DFT results

When K₂FeO₄ (potassium ferrate) [P3̄m1] is calculated with r2SCAN meta-GGA, the volume is 17.1 Å3/atom.
We ran r2SCAN+rVV10 on CuTiGe [Pnma] and found that its net magnetization is 0.00 μB/atom.
We ran r2SCAN+rVV10 on Ni₂MnP [Cmcm] and found that its maximum local moment m_max is 3.39 μ_B, its μ0M is 0.00 T, its absolute spin polarisation at the Fermi level is 0.0 % and its E(lowest non-FM order) − E(FM) is -68 meV per magnetic atom.
When K₃Ta₃O₁₂B₂ [P6̄2m] is calculated with GGA-PBE, the elastic shear modulus is 60 GPa and the Young modulus is 160 GPa.
We ran r2SCAN meta-GGA on Cu₂SrO₂ [I4₁/amd] and found that its net magnetization is 0.00 μB/atom.
We ran r2SCAN+U on SrMnO₃ (strontium manganite) [C2/c] and found that its calculated direct gap Eg^dir is 2.83 eV. Experiment gives SrMnO3 (4H hexagonal perovskite, P63/mmc) a band gap of 2.5 eV (film, UV-Vis transmission).
We ran GGA-PBEsol on TiCo₈S₈ [Fm3̄m] and found that its net magnetization is 0.00 μB/atom.
When Sn₂PtBaAs [I4mm] is calculated with GGA-PBE, the volumetric mass density is 8.24 g cm⁻³, the signed distance to the hull of all other phases (positive above) is 21 meV per atom, the crystal binding energy relative to isolated atoms is 4.04 eV per atom and the electronic DOS g(EF) is 0.25 per eV per atom.
We ran r2SCAN+rVV10 on Be₂KRbO₃ [Pnma] and found that its elastic shear modulus is 20 GPa and its Young modulus is 54 GPa.
We ran r2SCAN+rVV10 on HfBaN₂ [P4/nmm] and found that its bulk modulus B0 is 116 GPa.
When Zn3Ni3Co2Se8 [P-4] (transition: Curie) is calculated with r2SCAN linear response, the Weiss constant θ from linear-response Jij is -330 K and the magnon bandwidth from linear-response theory is 178 meV.
We ran r2SCAN+U+rVV10 on Mn₂LiKO₄ [P2₁/m] and found that its volume is 11.1 Å3/atom.